Calculated properties

When the La-Ir-Zn compound LaIrZn in P-6m2 is calculated with WC, the calculated energy gap is 0.00 eV. When indium monosulfide (InS) in Pnnm is calculated with HISS (remark: doubtful: the result may owe much to the strain of another method's geometry), the calculated energy gap is 2.56 eV. Experimentally, InS (Pnnm) has a band gap of 1.9 eV (single crystal, 300 K, optical measurements). We ran HSE06 on CsPS2 in R-3m and found that its calculated energy gap is 1.06 eV. We ran HSE06 on calcium palladium gold phosphide (Ca2PdAuP2) in Amm2 and found that its calculated energy gap is 0.00 eV. When two-layer pseudowollastonite (calcium metasilicate) in C2/c (-1% isotropic strain within the (001) plane) is calculated with r2SCAN, the calculated energy gap is 5.47 eV. We ran PBEsol on the Ta-Ti-Zn compound TaTiZn4 in Pmmm and found that its calculated energy gap is 0.00 eV. We ran LDA+SOC on cesium copper sulfide (CsCuS) in Cmcm (-1.2% axial strain in the [010] direction) and found that its calculated energy gap is 1.54 eV. When cesium lead fluoride (CsPb2F5) in I4/mmm (+0.8% axial strain in the [100] direction) is calculated with PBEsol, the calculated energy gap is 3.58 eV. When Y4Au3Cd in P4/mmm (on the lattice of Y4Au3Zn) is calculated with vdW-DF3-opt1, the calculated energy gap is 0.00 eV. When SnSiGe2 in P-4m2 is calculated with WC, the calculated energy gap is 0.00 eV. We ran HSE06 on magnesium lanthanum nickel arsenide (MgLaNi2As2) in P-3m1 and found that its calculated energy gap is 0.00 eV. We ran DD-RSH-CAM on Rb2CuAuO4 in Amm2 and found that its calculated energy gap is 5.19 eV. When magnesium titanate (MgTiO3) in Cmcm is calculated with DD-r2SCANH+SOC, the calculated energy gap is 4.06 eV. In the lab, MgTiO3 (R-3) shows a band gap of 3.7 eV (298 K). When Sr4Te3 in R-3m (at 1.5 GPa) is calculated with PBEsol, the calculated energy gap is 0.00 eV. When Ta3W in P2/m is calculated with HSE06, the calculated energy gap is 0.00 eV. When the In-Au-Sn compound InAuSn in F-43m (fixed InNiSn cell) is calculated with OFR2, the calculated energy gap is 0.00 eV. When AlBN2 in R3m is calculated with TM, the calculated energy gap is 3.13 eV. We ran HSEsol on Ba2AlTaO6 in Fm-3m and found that its calculated energy gap is 5.05 eV. We ran OFR2 on platinum indium phosphide (Pt5InP) in P4/mmm (fixed Pt5AlP cell) and found that its calculated energy gap is 0.00 eV. When silver indium tin selenide (AgInSnSe4) in I-4 is calculated with HSE06, the calculated energy gap is 1.69 eV. Experiment gives AgInSnSe4 (tetragonal) a band gap of 0.94 eV. We ran HSE06 on the W-Mo compound W3Mo in P4/nmm and found that its calculated energy gap is 0.00 eV. When SrBi2ZrO6 in R-3 is calculated with HSE06, the calculated energy gap is 3.84 eV. We ran HSEsol on copper zirconium telluride (Cu2ZrTe3) in C2/m (under 6 GPa pressure) and found that its calculated energy gap is 0.00 eV. We ran HSE03 on the Rh-Ni-Mg-In compound Rh2Ni2Mg3In in Fmmm (-1.5% isotropic strain within the (100) plane) and found that its calculated energy gap is 0.00 eV.